Simulation summary

[PBEsol] half-Heusler LuPtSb (remark: without LO-TO splitting): highest zone-center phonon = 148 cm-1
[PBEsol] Al2InN3 (space group P-3m1): density = 6.011 g/cm³, mean distance to the nearest neighbour = 2.096 Å, lattice constant a = 3.003 Å, lattice constant c = 7.454 Å, mean distance from the Al site to its 6 nearest neighbours = 2.071 Å
[PBE] hcp Re (space group P63/mmc), +2.4% biaxial strain in the (0001) plane: volume = 15 Å³/atom [observed: unstrained Re (P63/mmc): volume = 14.71 Å³/atom (diffraction)]
[PBEsol] Mg3Sb2 (space group P-3m1) (remark: doubtful: the gap is so narrow that the bands may be crossed or inverted): computed band gap = 0.1 eV [observed: band gap = 0.8 eV]
[rSCAN] 3C-CSi (space group F-43m), uniaxial strain ε = -2% along [110]: hole mass (harmonic mean over directions) = 0.478 m_e [observed: unstrained CSi (3C, F-43m): hole mass = 0.45 m_e]
[PBEsol] MgMoN2 (space group P63/mmc), at 8 GPa: change in volume = -2.824 %
[r2SCAN] B1 CTa: volume = 11 Å³/atom [observed: volume = 11.04 Å³/atom (diffraction)]
[LDA] Ta3V (space group Fm-3m): volume = 16 Å³/atom
[r2SCAN] L12 Pd3Sc: formation energy = -0.9 eV/atom
[WC] TiSiC2 (space group P3m1): formation energy = -0.1 eV/atom
[PBEsol] AlNiRu (space group P3m1): density = 8.202 g/cm³, mean distance to the nearest neighbour = 2.503 Å, lattice constant a = 2.687 Å, lattice constant c = 6.048 Å, mean distance from the Ru site to its 12 nearest neighbours = 2.635 Å
[PBEsol] GeLiZn (space group P6_3mc): density = 5.073 g/cm³, mean distance to the nearest neighbour = 2.575 Å, lattice constant a = 4.240 Å, lattice constant c = 6.094 Å, mean distance from the Zn site to its 7 nearest neighbours = 2.638 Å